First-principles data

Ba8(O2)9 in No. 71 | DFT-r2SCAN | density: 5.39 g cm⁻³ | crystal binding energy relative to isolated atoms: 4.46 eV per atom
C1b MnNiSb, double counting: fixed, kelvin: 1200 | PBEsol+DMFT at 1200 K with a fixed double counting, paramagnetic | DMFT-calculated electronic gap of the paramagnet: 0.0 eV | largest dynamically screened local magnetic moment along a single axis in the paramagnetic phase (DMFT): 3.7 Bohr magnetons | largest instantaneous local magnetic moment along one axis from DMFT: 3.83 Bohr magnetons; vs experiment: MnNiSb (C1_b half-Heusler, F-43m): band gap = 0 eV (metallic, no gap)
FeNbCl6 in No. 2 | r2SCAN+U | density: 3.24 g cm⁻³ | formation energy with respect to competing phases: 76 meV/atom
MnP4O11 in No. 2 | r2SCAN+U | ΔEf: -2.35 eV per atom
LiCaSb in No. 216 | DFT-HSE06 | theoretical Eg: 2.12 eV
N2H8S2O5 in No. 1 | r2SCAN+D4 | theoretical Eg: 4.19 eV
chromium(II) orthosilicate in No. 70 | r2SCAN+U | theoretical smallest valence-to-conduction band separation at the same k-point: 2.70 eV
KAuTe in No. 63 | DFT-r2SCAN | volume: 35.5 Å3/atom; vs experiment: KAuTe (P63/mmc): volume = 30.36 Å³/atom (diffraction)